First-principles data

Task: estimate the DFT-r2SCAN result for Mg₃Be₂Se₄Te (Imm2, orthorhombic).
Answer: mh* (harmonic average over directions) 0.600 m_e

Q: What does DFT-PBEsol give for Pb₃Au₂Zn₂P₄ (P3̄m1, trigonal)?
A: The DOS within ~0.4 eV of EF is 0.198 states/eV per atom.

Q: What does DFT-r2SCAN give for Tl₂RuCl₂Br₄ (C2/m, monoclinic)?
A: The min. Ru–1NN distance is 2.296 Å and the d_max from Ru to its first coordination shell is 2.510 Å.

Task: estimate the PET-OMAD-S (machine-learned potential) result for Al4BSb5 (I-4m2).
Answer: shear modulus (VRH average) 30.88 GPa, aggregate Young's modulus Y (VRH) 78.27 GPa, c11 98.55 GPa, c12 22.28 GPa, c13 42.91 GPa and c33 92.37 GPa

Task: estimate the DFT (LDA) result for bismuth-V.
Answer: V/N 29.3 Å^3/atom
Measurements on Bi (R-3m) find a volume of 35.38 Å³/atom (diffraction).

Q: What does DFT-HSE06 give for Pb₄Sn₂SeTe₅ (P3m1, trigonal) (remark: doubtful)?
A: The mh* (harmonic average over directions) is 0.094 m_e.

Q: What does r²SCAN-L give for alpha2-trititanium aluminide?
A: The formation energy per atom is -0.30 eV/atom.
Experiment gives Ti3Al (P63/mmc) a formation enthalpy of -96 kJ/mol.

Q: What does PET-OMat-S (machine-learned potential) give for Ni2Ag2In5Bi (P3m1)?
A: The shear modulus (VRH average) is 14.59 GPa, the aggregate Young's modulus Y (VRH) is 40.52 GPa, the c11 is 87.73 GPa, the c12 is 60.07 GPa, the c13 is 44.71 GPa and the c33 is 77.89 GPa.

Q: What does DFT-HSE06 give for Na₂SrBe₂F₈ (R3̄m, rhombohedral) (under +2.4% shear between [112̄0] and [11̄00])?
A: The calculated bandgap energy is 9.39 eV.

Task: estimate the DFT-r2SCAN result for Co₃Ni₃Ge₂Si₄ (Pm, monoclinic) (under 16 GPa pressure).
Answer: d_max from Si to its first coordination shell 2.634 Å and volumetric strain -7.533 %

Task: estimate the DFT-PBE result for LaNiBC (P4₁, tetragonal).
Answer: V/N 14.5 Å^3/atom

Task: estimate the WC result for Ir2CoPt (P4mm) (spins up-down-up-down) (remark: doubtful).
Answer: E − E(parallel-spin start) 112.5 meV per Co atom

Q: What does DFT-HSE06 give for CuZnHgBS₄ (I4̄, tetragonal) (with the lattice vectors of CuZnHgBSe₄)?
A: The average distance from each atom to its closest neighbor is 2.210 Å and the avg. 1NN shell distance (S site) is 2.002 Å.

Task: estimate the DFT-HSE06 result for BaAg₂SiS₃Se (Cmc2₁, orthorhombic).
Answer: crystal density 4.800 g/cm3, average distance from each atom to its closest neighbor 2.404 Å, unit cell dimension a 9.626 Å, unit-cell edge length b 9.748 Å and lattice constant c 8.204 Å

Task: estimate the rVV10 result for Kr (Fm-3m) (at 8 GPa).
Answer: threshold energy for strong absorption (10 per micrometer) 8.373 eV, R at 589 nm 7.379 %, RI at 589 nm 1.746, 589 nm extinction coefficient 0.000, RI at 193 nm 1.968 and 193 nm extinction coefficient 0.000
In experiments on Kr (solid, Fm-3m) at ambient pressure, the refractive index is 1.346 (at 546.1 nm, solid at the triple point).

Task: estimate the DFT-HSE06 result for W₃Mo₃Ni₂ (P4mm, tetragonal).
Answer: formation energy per atom 0.29 eV/atom

Q: What does rev-vdW-DF2 give for In₃B₃N₄As₂ (Amm2, orthorhombic)?
A: The formation energy per atom is 0.04 eV/atom.

Task: estimate the r²SCAN+SOC result for ZnZrPd₂ (P6₃/mmc, hexagonal).
Answer: V/N 16.9 Å^3/atom

Task: estimate the GW (G0W0@r²SCAN) result for KCuH₃ (I4/mmm, tetragonal).
Answer: calculated bandgap energy 1.06 eV

Task: estimate the rVV10 result for C₆Al₂Cl₁₀N₂Se₄ (P1̄, triclinic).
Answer: formation energy per atom -0.58 eV/atom

Q: What does mTASK give for Ba3ZnAs2O (P4/mmm)?
A: The conduction-band effective mass is 0.64 m_e.

Task: estimate the DFT-r2SCAN result for nickel monoaluminide (P2₁3, cubic).
Answer: V/N 12.0 Å^3/atom
Experiment gives NiAl (Pm-3m) a volume of 11.96 Å³/atom (diffraction).

Task: estimate the HISS result for ZrCoNi (Cmcm, orthorhombic) (with the lattice vectors of TaCoNi).
Answer: calculated bandgap energy 0.00 eV

Task: estimate the DFT-PBEsol result for Pb₃Hg₄Se₂Te₅ (R3m, rhombohedral).
Answer: V/N 37.3 Å^3/atom

Task: estimate the PET-OMat-S (machine-learned potential) result for ScCrB₄ (Cmmm, orthorhombic).
Answer: shear modulus (VRH average) 198.4 GPa, aggregate Young's modulus Y (VRH) 458.7 GPa, ν_VRH 0.156, longitudinal acoustic velocity (polycrystalline average) 10.60 km s⁻¹, isotropic aggregate VS 6.767 km s⁻¹ and elastic Debye temperature θD 1066 K

Q: What does PBEsol+SOC give for Rb4IrS4 (C2/m) (on the lattice of Cs4IrS4)?
A: The DOS within ~0.2 eV of EF is 0.579 states/eV per atom, the largest atomic spin magnetic moment is 1.206 Bohr magnetons and the max. abs. orbital moment on a single atom is 0.329 Bohr magnetons.

Task: estimate the SCAN+rVV10 result for CsCl-type calcium oxide (under 4 GPa pressure).
Answer: mh* (harmonic average over directions) 0.717 m_e

Task: estimate the DFT-PBEsol result for LaPS (Pnma, orthorhombic) (uniaxial strain ε = +3% along [100]).
Answer: V/N 22.6 Å^3/atom

Q: What does DFT-r2SCAN give for Pd₄Cu₃Pb (I4/mmm, tetragonal) (with the lattice vectors of Pd₄Cu₃Ge)?
A: The DOS within ~0.2 eV of EF is 0.282 states/eV per atom.

Q: What does AM05 give for BaTi2TlO6 (Cm)?
A: The DOS within ~0.2 eV of EF is 0.446 states/eV per atom.

Task: estimate the DFT-PBEsol result for Ni₅Cu₇ (Cmmm, orthorhombic).
Answer: formation energy per atom 0.02 eV/atom

Task: estimate the DFT-r2SCAN result for La₄SbP₂Se (P2/m, monoclinic).
Answer: bulk modulus 69 GPa